First-principles data

Experiment gives Lu2O3 (I213) a volume of 14.02 Å³/atom (diffraction). When hexagonal Lu₂O₃ is calculated with OFR2, the average volume per atom is 12.5 Å^3/atom.